Simulation summary

AM05 predicts that MnFeP2 (manganese iron phosphide) in No. 31 has an average DOS within approximately ±0.4 eV of the Fermi level of 0.728 states/eV per atom, a spin polarisation near the Fermi level of -25.54 % and a maximum atom-resolved spin moment of 0.672 μB.

PET-OMat-S (machine-learned potential) gives La2NiCuSb4 (lanthanum nickel copper antimonide) in No. 115 a formation energy of -0.74 eV atom⁻¹.

r2SCAN meta-GGA predicts that TiTa2W3 intermetallic in No. 10 has a unit cell dimension a of 2.793 Å, a b-axis lattice constant of 4.519 Å, a cell parameter along the c axis of 7.895 Å, a calculated density of 16.02 g/cm3, a nearest-neighbor distance averaged over all atoms of 2.756 Å and a lattice angle β of the conventional cell of 90.54 °.

DFT (PBEsol) gives Zr4TiN5 in R-3m a formation energy of -1.94 eV atom⁻¹.

DFT-LDA gives Co2TiAl4 in Cm (-0.75% uniaxial strain along [001]) an average DOS within approximately ±0.2 eV of the Fermi level of 0.634 states/eV per atom, a strain energy per atom of 0.277 meV/atom and a longitudinal stress in uniaxial tension (+) or compression (−) of -0.992 GPa.

r2SCAN meta-GGA predicts that TiNbN2 (titanium niobium nitride) in No. 123 ((110) biaxial strain, ε∥ = +2.4%, ε⊥ = 0) (remark: doubtful) has an average vF of 7.158 10⁵ m/s.

PBE0 predicts that GeSc2Se2Te2 in No. 119 ((001) in-plane biaxial strain of +1.5%) (remark: doubtful: the step to a band edge, which was taken from another method's bands, may not hold here) has a computed direct gap Eg,dir of 1.667 eV.

PW91 predicts that NaCa2Nb3O10 (sodium calcium niobium oxide) in No. 123 (remark: doubtful) has a hole eff. mass (directional harmonic avg.) of 2.401 m_0.

DFT-LDA gives H4NF Ih ((0001) biaxial strain, ε∥ = +1%, ε⊥ = 0) (remark: doubtful) a hole eff. mass (directional harmonic avg.) of 5.715 m_0.

DFT (PBE) gives K4CdP2 (potassium cadmium phosphide) in No. 166 a mean atomic volume of 36.9 Å3/atom.

DFT (PBE) predicts that orthorhombic ZnGeN2 in Pna21 (-1.2% biaxial strain in the (010) plane) has a longest center-to-vertex distance in the N coordination polyhedron of 2.064 Å and an out-of-plane strain ε⊥ for the (010) orientation of 0.839 %.

DFT (PBEsol) gives BaSrRu2O6 (barium strontium ruthenium oxide) in No. 51 (Pmma ordering, 67% unlike pairs) (remark: doubtful) an average DOS within approximately ±0.4 eV of the Fermi level of 0.826 states/eV per atom.

GW (G₀W₀@PBE) gives B1 BaTe a computed band-gap energy of 2.48 eV.

r2SCAN meta-GGA gives monoclinic In2Ge2O7 a hole eff. mass (directional harmonic avg.) of 1.384 m_0.

DFT (PBE) gives an atomically thin sheet of InI3 (indium iodide) an electron affinity of 4.55 eV.

DFT (PBEsol) predicts that InScO3 in R3m (on the lattice of InAlO3) has a lowest optical phonon frequency at Γ (imaginary shown as negative) of 91.62 cm^-1, a ⟨ε∞⟩ of 4.477, an orientationally averaged refractive index in the long-wavelength limit of 2.116 and a birefringence n∥ − n⊥ relative to the optic axis of -0.038.

HSE06@PBE predicts that Tl6SiGeF14 in No. 65 (under 6 GPa) has a computed band-gap energy of 4.34 eV.

DFT (PBEsol) predicts that 3C-SiC in F-43m (+2% biaxial strain in the (001) plane) has a lowest optical phonon frequency at Γ (imaginary shown as negative) of 759.8 cm^-1, a ⟨ε∞⟩ of 7.158, an orientationally averaged refractive index in the long-wavelength limit of 2.675 and a birefringence n∥ − n⊥ relative to the optic axis of -0.026. In experiments on unstrained SiC (3C, F-43m), the refractive index is 2.7 (at 500 nm). In experiments on unstrained SiC (F-43m), the electronic permittivity is 6.52. In experiments on unstrained SiC (moissanite, P63mc), the size of the birefringence is 0.043 (synthetic).

GFN1-xTB (tight binding) gives MoSSe in No. 187 (uniaxial strain ∥ [1-100]: -0.8%) (remark: doubtful: it relaxed to a cell whose proportions differ from the given one's by over 8%; without LO-TO splitting) a highest Γ-point phonon frequency of 392 cm^-1. When MoSSe (Janus 2H-type monolayer, P3m1) is measured, the highest zone-centre phonon is 444 cm⁻¹ (monolayer, 10 K, Raman).

DFT-LDA gives CoFe intermetallic in No. 65 (uniaxial strain ∥ [001]: +0.75%) a mean atomic volume of 10.7 Å3/atom. Experimentally, unstrained CoFe (Pm-3m) has a volume of 11.66 Å³/atom (diffraction).

MS2 gives D03 Fe3Ga in No. 225 (constrained to the Fe3Al lattice) an average DOS within approximately ±0.2 eV of the Fermi level of 1.025 states/eV per atom, an average vF of 2.678 10⁵ m/s, a spin polarisation near the Fermi level of -57.67 % and a maximum atom-resolved spin moment of 2.399 μB. In the lab, unstrained Fe3Ga (Fm-3m) shows an ordered moment of 1.5 μB (for Fe, 298 K, site A).

DFT (PBEsol) gives CoCu3 intermetallic in No. 47 ((001) in-plane biaxial strain of +3%) a unit cell dimension a of 2.528 Å, a b-axis lattice constant of 3.707 Å, a cell parameter along the c axis of 4.928 Å, a calculated density of 8.973 g/cm3, a nearest-neighbor distance averaged over all atoms of 2.449 Å and a shortest Cu–neighbor distance in the first coordination shell of 2.434 Å.

PBE+D3(BJ) gives Bi4S3Te3 in R3m (remark: doubtful: the gap is so narrow that the bands may be inverted) a hole eff. mass (directional harmonic avg.) of 0.437 m_0.

GFN1-xTB (tight binding) gives GeSi7 in Amm2 a mean atomic volume of 22.3 Å3/atom.